First-principles data

Ruddlesden-Popper Ba2ZrO4 in I4/mmm
functional: DFT-PBE
density ρ: 5.861 g/cc
average distance from each atom to its closest neighbor: 2.280 Å
lattice parameter a: 4.229 Å
c lattice constant: 13.62 Å
d_avg (O site to first-shell neighbours): 2.120 Å
experiment: a = 4.205, c = 13.587 Å (diffraction)